First-principles data

crystal; space group; case; theory; computed VBM–CBM gap [eV]; experimental value
LuInGa2O6; P-3m1; -; PBEsol; 1.73; -
MgZnO2; R-3m; -1% uniaxial strain along [0001]; GW (G0W0@PBEsol); 4.63; MgZnO2 (alloy, P63mc): band gap 4.5 eV (film)
Cu3TeS3Cl; R3m; -2.4% (10-10) biaxial strain, out-of-plane dimension fixed; LAK; 1.00; -
In2GaP3; Imm2; -; r2SCAN; 1.27; -
In2AlGaO6; Cm; +1.5% biaxial strain in the (100) plane; PBEsol; 1.66; -
HfSn3S7Se; Pm; +1% uniaxial strain along [100]; PBE+D3(BJ); 0.00; -
TiSnSe4; P3m1; under an applied pressure of 1.5 GPa; PBE+D3(BJ); 0.00; -
SrPbZr2O6; Pmm2; ε_biax = -1.6% in the (010) plane; LDA; 3.22; -
ordered InTe0.5Se0.5; R3m; under an applied pressure of 4 GPa; LDA; 0.28; -
lithium tantalate; Cmcm; -; r2SCAN; 4.20; LiTaO3 (R3c): band gap 4.7 eV
ordered Sn0.5Si0.5O2; Cmmm; -; r2SCAN; 3.02; -
TiTaMoSi6; P2; -; rSCAN; 0.00; -
2H-lead(II) iodide; -; ε_biax = -1.2% in the (0001) plane; HSE06@PBE; 2.80; unstrained PbI2 (hexagonal, P-3m1): band gap 2.32 eV (298 K)
silica; C2/c; [001] axis strained uniaxially by +1.6%; r2SCAN; 6.21; unstrained SiO2 (α-quartz, P3121): band gap 8.9 eV
W2MoO9; Cmmm; ε_biax = +2% in the (010) plane; PBE; 0.21; -
zirconium silicate; Cmmm; -; HSE06; 3.03; ZrSiO4 (body-centred tetragonal, I41/amd): band gap 6.5 eV (approximate)